Computed values

Calculations on NiIn2GeO6 [P21/c] with r²SCAN+U yield a largest atomic moment of 1.70 μB, a magnetisation of 0.00 T and a lead of parallel spins over the best other order of -2 meV per magnetic atom.
Calculations on magnesiochromite (magnesium chromite) with r²SCAN+U+rVV10 yield a largest atomic moment of 2.44 μB, a magnetisation of 0.00 T and a lead of parallel spins over the best other order of -28 meV per magnetic atom. When MgCr2O4 (Fd-3m) is measured, the ordered moment is 2.2 μB (spinel, for Cr).
With r²SCAN, we obtain for ScTi2O5 [Cmcm] a largest atomic moment of 0.31 μB, a magnetisation of 0.00 T and a lead of parallel spins over the best other order of -4.5 meV per magnetic atom.
Calculations on Na2Gd2Ti3O10 [I4/mmm] with r²SCAN+U yield a largest atomic moment of 6.91 μB, a magnetisation of 0.00 T and a lead of parallel spins over the best other order of -1 meV per magnetic atom.
With HSE, we obtain for MgCoF6 [R-3] a largest atomic moment of 3.54 μB, a magnetisation of 0.00 T and a lead of parallel spins over the best other order of -2 meV per magnetic atom.
With r²SCAN, we obtain for α-MnMoO4-type chromium vanadate [C2/m] a largest atomic moment of 2.29 μB, a magnetisation of 0.00 T and a lead of parallel spins over the best other order of -8 meV per magnetic atom. As measured, CrVO4 (Cmcm) has an ordered moment of 2.1 μB (powder, for Cr, 4.2 K, low-resolution neutron diffraction).
With r²SCAN, we obtain for Mn2ZnN [Cmcm] a largest atomic moment of 3.05 μB, a magnetisation of 0.00 T, a size of the spin polarisation at Fermi level of 0.00 % and a lead of parallel spins over the best other order of -248 meV per magnetic atom.
With r²SCAN, we obtain for AgV2O6 [P-1] a largest atomic moment of 0.37 μB, a magnetisation of 0.00 T and a lead of parallel spins over the best other order of -48 meV per magnetic atom.
Calculations on V4Zn5 [I4/mmm] with r²SCAN yield a largest atomic moment of 0.83 μB, a magnetisation of 0.00 T, a size of the spin polarisation at Fermi level of 0.00 % and a lead of parallel spins over the best other order of -5 meV per magnetic atom.
Calculations on CaLaMnWO6 [Pc] with r²SCAN+U yield a largest atomic moment of 4.16 μB, a magnetisation of 0.00 T and a lead of parallel spins over the best other order of -27.7 meV per magnetic atom.
Calculations on La3TiO [Pm-3m] with GGA-PBEsol yield a largest atomic moment of 1.12 μB, a magnetisation of 0.00 T, a size of the spin polarisation at Fermi level of 0.00 % and a lead of parallel spins over the best other order of -17 meV per magnetic atom.
Calculations on ZnCr3(SO4)6 [R3] with r²SCAN+U yield a largest atomic moment of 2.40 μB, a magnetisation of 0.22 T, a size of the spin polarisation at Fermi level of 100 % and a lead of parallel spins over the best other order of 10 meV per magnetic atom.
With r²SCAN, we obtain for TmCr4Al8 [I4/mmm] (remark: 4f moments left out) a largest atomic moment of 2.86 μB, a magnetisation of 0.00 T, a size of the spin polarisation at Fermi level of 0.00 % and a lead of parallel spins over the best other order of -404 meV per magnetic atom.
Calculations on Mn5Co6Ga [Cmmm] with r²SCAN yield a largest atomic moment of 3.02 μB, a magnetisation of 1.70 T, a size of the spin polarisation at Fermi level of 86 % and a lead of parallel spins over the best other order of 33 meV per magnetic atom.
Calculations on TiSCl [Pmmn] with r²SCAN+rVV10 yield a largest atomic moment of 0.52 μB, a magnetisation of 0.00 T, a size of the spin polarisation at Fermi level of 0.00 % and a lead of parallel spins over the best other order of -13 meV per magnetic atom.
Calculations on rhombohedral BiFeO3 [R3c] with r²SCAN+U yield a largest atomic moment of 3.90 μB, a magnetisation of 0.00 T and a lead of parallel spins over the best other order of -210 meV per magnetic atom. As measured, BiFeO3 (R3c) has an ordered moment of 3.7 μB (perovskite, for Fe, neutron diffraction). As measured, BiFeO3 (rhombohedral, R3c) has a saturation magnetisation of 0.00616 T (film, weak ferromagnetism, from M-H loop).